{"compound": "hexagonal nickel monoselenide", "space_group": "P63/mmc, hexagonal", "method": "DFT-r2SCAN", "phonon-limited in-plane resistivity ρ_ab at room temperature [uOhm cm]": 38.71, "phonon-limited resistivity along the c axis at room temperature [uOhm cm]": 22.42, "electron-phonon coupling constant λ": 0.799, "electronic MFP λ_e (T = 300 K) [nm]": 3.807}
{"compound": "Li4Br3Cl", "space_group": "Pm-3m, cubic", "method": "DFT-PBEsol", "shear modulus (VRH average) [GPa]": 19.93, "Hill Young's modulus E_H [GPa]": 49.00, "highest Γ-point phonon frequency of the simulation cell [1/cm]": 240.1, "mixing energy relative to LiCl and LiBr in the Fm-3m structure [meV atom⁻¹]": 10.91, "ν_VRH": 0.229, "isotropic aggregate V_P [km/s]": 4.136}
{"compound": "Os (osmium)", "space_group": "P63/mmc, hexagonal", "method": "DFT-PBEsol", "C13 [GPa]": 236.5, "C33 [GPa]": 891.8, "C44 [GPa]": 276.6, "ν_VRH": 0.232, "isotropic aggregate V_P [km/s]": 5.978, "polycrystalline transverse sound velocity [km/s]": 3.529, "measured": "C13 = 217.8 GPa (single crystal, 300 K), C33 = 819.9 GPa (single crystal, 300 K), C44 = 259.2 GPa (single crystal, 300 K), Poisson's ratio = 0.253 (A3 (hcp)), longitudinal speed of sound = 5.75 km/s (polycrystal, 293 K), transverse speed of sound = 3340 m/s, or 3.34 km/s (hcp)"}
{"compound": "hexagonal lanthanum oxysulphide", "space_group": "P-3m1, trigonal", "system": "+0.8% (0001) biaxial strain", "method": "DFT-r2SCAN", "mean atomic volume [Å3/atom]": 20, "measured": "unstrained La2O2S (P-3m1): volume = 19.70 Å³/atom (diffraction)"}